DFT results

PET-MAD-S 1.6+D3(BJ) (machine-learned potential) run on Li2CuSb [F-43m, cubic], -1% isotropic strain within the (001) plane finished: energy difference ΔE with respect to the unstrained lattice = 0.726 meV per atom, average in-plane stress (tensile positive) = -0.773 GPa
SevenNet-0 (machine-learned potential) run on PdTe2 [P-3m1] finished: V/N = 25.6 Å³/atom; vs expt.: volume = 23.90 Å³/atom (113 K, diffraction)
r2SCAN meta-GGA run on RbYOSe [Pmm2, orthorhombic] finished: formation enthalpy = -2.21 eV per atom
DFT (PBEsol) run on MnFeGa4O8 [F-43m], -2.4% uniaxial strain along [110] (remark: not the ground state) finished: max. atomic spin moment ms = 4.359 Bohr magnetons, energy difference ΔE with respect to the unstrained lattice = 3.826 meV per atom, uniaxial stress σ (positive in tension) = -4.686 GPa
DFT (PBE) run on BaSrTi2O6 [P4/mmm, tetragonal], +1.2% isotropic strain within the (100) plane finished: theoretical direct gap Eg,dir = 2.046 eV; vs expt.: BaSrTi2O6 (alloy, Pm-3m): smallest direct gap = 3.96 eV (film, optical transmittance)
DFT-LDA run on RuNiGeSi [Pmn21, orthorhombic] (remark: doubtful) finished: density of states N(E) averaged over approximately EF ± 0.2 eV = 0.116 states/eV per atom
WC run on In2GaAlSb4 [R3m, rhombohedral] (remark: doubtful: it includes the strain energy of another functional's geometry) finished: formation enthalpy = -0.08 eV per atom
DFT (PBEsol) run on RuFe2Pd [P4/mmm, tetragonal], -0.75% isotropic strain within the (100) plane (remark: not the ground state) finished: density of states N(E) averaged over approximately EF ± 0.2 eV = 1.598 states/eV per atom, spin polarisation in the vicinity of the Fermi level = -25.95 %, max. atomic spin moment ms = 2.774 Bohr magnetons, energy difference ΔE with respect to the unstrained lattice = 0.311 meV per atom, average in-plane stress (tensile positive) = -0.473 GPa
DFT (PBEsol) run on GeSi9 [I-4m2] finished: V/N = 20.3 Å³/atom
PW91 run on CoAuCu [P3m1, trigonal], pressurized to 7.5 GPa finished: density of states N(E) averaged over approximately EF ± 0.2 eV = 0.859 states/eV per atom, max. atomic spin moment ms = 1.742 Bohr magnetons
DFT (PBEsol) run on Al2NP [P3m1, trigonal], +2.4% equibiaxial strain in (0001), other strain components zero (remark: without LO-TO splitting) finished: highest optical phonon frequency at Γ = 627 cm^-1
MACE-MPA-0 (machine-learned potential) run on Sr2WReO6 [Fm-3m, cubic] finished: aggregate compressional wave velocity VP = 5.324 km s⁻¹, S-wave velocity of the polycrystalline material = 2.648 km s⁻¹, Debye characteristic temperature from elastic data = 371.8 K
DFT (PBE) run on HfNiAl2 [I4/mmm, tetragonal], pressurized to 4.5 GPa finished: density of states N(E) averaged over approximately EF ± 0.2 eV = 0.627 states/eV per atom
PBE+D3(BJ) run on VBr2 [P-3m1] (remark: not the ground state) finished: shear modulus (VRH average) = 13.85 GPa, Young's modulus (Voigt–Reuss–Hill average) = 35.02 GPa, C11 = 70.77 GPa, C12 = 19.76 GPa, C13 = 11.33 GPa, C33 = 25.75 GPa
PW91 run on CaF2 [Pmc21, orthorhombic] finished: formation enthalpy = -3.77 eV per atom; vs expt.: CaF2 (fluorite, Fm-3m): formation enthalpy = -1219.6 kJ/mol, or -4.2134 eV/atom (298.15 K)
DFT (PBEsol) run on RuCo [R-3m, rhombohedral] finished: formation enthalpy = 0.21 eV per atom
DFT (PBE) run on Sc2TaNbN4 [P3m1], P3m1 order with 20% unlike pairs finished: V/N = 11.0 Å³/atom
DFT (PBEsol) run on MgZnO2 [P3m1], +1.5% uniaxial strain along [0001] finished: V/N = 11.9 Å³/atom
DFT-LDA run on SnO, 2D slab finished: electron affinity (EA) = 2.78 eV
PET-OMat-S (machine-learned potential) run on ScGa4Al3N8 [Pm] finished: shear modulus (VRH average) = 94.04 GPa, Young's modulus (Voigt–Reuss–Hill average) = 238.0 GPa, Poisson's ratio νH in the Hill approximation = 0.265, aggregate compressional wave velocity VP = 8.006 km s⁻¹, S-wave velocity of the polycrystalline material = 4.525 km s⁻¹, Debye characteristic temperature from elastic data = 660.4 K
r2SCAN meta-GGA run on B2PAs [P-4m2, tetragonal] finished: C33 = 324.8 GPa, C44 = 175.2 GPa, Poisson's ratio νH in the Hill approximation = 0.128, empirically estimated Vickers hardness = 23.30 GPa, aggregate compressional wave velocity VP = 9.293 km s⁻¹, S-wave velocity of the polycrystalline material = 6.068 km s⁻¹
DFT (PBEsol) run on MgZn2Se3 [Imm2, orthorhombic], +4.5% strain applied along the [001] axis finished: effective mass of electrons = 0.12 m_0
r2SCAN meta-GGA run on Zr2WTiSi4 [Pm, monoclinic], -1.6% strain applied along the [100] axis finished: density of states N(E) averaged over approximately EF ± 0.2 eV = 0.487 states/eV per atom, energy difference ΔE with respect to the unstrained lattice = 3.798 meV per atom, uniaxial stress σ (positive in tension) = -4.643 GPa
DFT (PBEsol) run on YSc3InN5 [Imm2] finished: effective mass of electrons = 0.29 m_0
DFT (PBEsol) run on β′-NbRu, +1.2% strain applied along the [110] axis finished: cell parameter a = 3.037 angstrom, lattice constant c = 3.355 angstrom, mass density = 10.41 g/cm3, mean nearest-neighbor separation = 2.710 angstrom, minimum distance from Ru to its nearest neighbors = 2.710 angstrom, distance from Ru to its farthest first-shell neighbor = 3.355 angstrom; vs expt.: unstrained NbRu (β' martensite, tetragonal, P4/mmm): a = 3.11 Å (intermediate-temperature phase)
PBE+D3(BJ) run on Al2SeS [R3m, rhombohedral], pressurized to 4.5 GPa finished: theoretical direct gap Eg,dir = 2.365 eV
SCAN run on Pb3GeSn2 [P3m1, trigonal] finished: density of states N(E) averaged over approximately EF ± 0.2 eV = 0.178 states/eV per atom
DFT (PBE) run on RuVNi2Si8 [P4/mmm, tetragonal] finished: density of states N(E) averaged over approximately EF ± 0.4 eV = 0.444 states/eV per atom, spin polarisation in the vicinity of the Fermi level = 19.45 %, max. atomic spin moment ms = 1.183 Bohr magnetons
DFT (PBE) run on Mn2HgS3 [Imm2], no spin finished: V/N = 19.2 Å³/atom
DFT (PBE) run on In7GaAs8 [Pm, monoclinic], -0.75% isotropic strain within the (001) plane finished: theoretical bandgap = 0.00 eV
rSCAN run on KAgCl2 [P-3m1, trigonal], in the RbAgCl2 lattice finished: theoretical bandgap = 3.00 eV
DFT (PBE) run on TaRu3 [Pm-3m, cubic] finished: V/N = 14.8 Å³/atom